Comparing methods with experiment: lattice constant a

ThAsSe (P4/nmm). Calculations give 4.076 Å with DFT (PBEsol). In the lab it is 4.084 Å (295 K, X-ray diffraction).

Tb2O2S (P-3m1). Calculations give 3.769 Å with DFT (PBEsol). Experiment gives 3.824 Å (powder, XRD pattern fitting).

Cr2B (I4/mcm). Calculations give 5.083 Å with DFT (PBEsol) and 5.109 Å with DFT (r2SCAN). Measurements give 5.18 Å (CuAl2 type) and 5.185 Å (C16).

KEuO2 (R-3m). Calculations give 3.523 Å with DFT (PBEsol). Measurements give 3.53 Å (α-NaFeO2 type, X-ray powder diffraction).

YbZn2P2 (P-3m1). Calculations give 3.98 Å with DFT (PBEsol). Measurements give 4.035 Å (diffraction).

DyZnPO (R-3m). Calculations give 3.84 Å with DFT (PBEsol). Measurements give 3.891 Å.

Sr-åkermanite (Sr2MgSi2O7). Calculations give 7.913 Å with DFT (LDA), 8.018 Å with PBE0, 8.02 Å with hybrid DFT (HSE06), 8.013 Å with DFT (r2SCAN) and 8.09 Å with DFT (PBE). Measurements give 8.011 Å (295 K, powder XRD) and 8.01 Å (powder X-ray diffraction).

stannite Cu2HgSnTe4. Calculations give 6.259 Å with DFT (r2SCAN). Measurements give 6.19 Å and 6.191 Å (tetragonal).

K2NaCuF6 elpasolite. Calculations give 8.23 Å with DFT (PBEsol) and 8.179 Å with DFT (r2SCAN). In the lab it is 8.203 Å (cubic elpasolite).

1T-HfSe2. Calculations give 3.744 Å with r2SCAN+D3(BJ), 3.734 Å with rev-vdW-DF2, 3.794 Å with rVV10, 3.736 Å with HSE06+D3 and 3.752 Å with r2SCAN+rVV10. Experiment gives 3.742 Å (powder X-ray diffraction) and 3.748 Å (octahedral coordination).

D022 NbAl3. Calculations give 3.826 Å with r2SCAN-L, 3.825 Å with hybrid DFT (HSE06), 3.794 Å with DFT (LDA), 3.823 Å with DFT (PBEsol) and 3.825 Å with PBE0. Experiment gives 3.841 Å (D0_22).

Nb5Ni4P4 (I4/m). Calculations give 9.99 Å with DFT (PBE). Experiment gives 9.93 Å.

TbRu3B2 (P6/mmm). Calculations give 5.446 Å with DFT (PBEsol). Measurements give 5.485 Å (hexagonal CeCo3B2 type) and 5.495 Å (diffraction).

KCuC2 (P42/mmc). Calculations give 4.92 Å with hybrid DFT (HSE06) and 4.887 Å with DFT (r2SCAN). Measurements give 4.928 Å (4 K, time-of-flight neutron powder diffraction), 4.908 Å (X-ray powder diffraction) and 4.91 Å (diffraction).

AgTcO4 (I41/a). Calculations give 5.141 Å with DFT (LDA). Measurements give 5.319 Å (scheelite, X-ray diffraction) and 5.303 Å (100 K, diffraction).

CaZn2Si2 (I4/mmm). Calculations give 4.203 Å with DFT (r2SCAN). Measurements give 4.173 Å (single crystal, single-crystal X-ray diffraction) and 4.17 Å.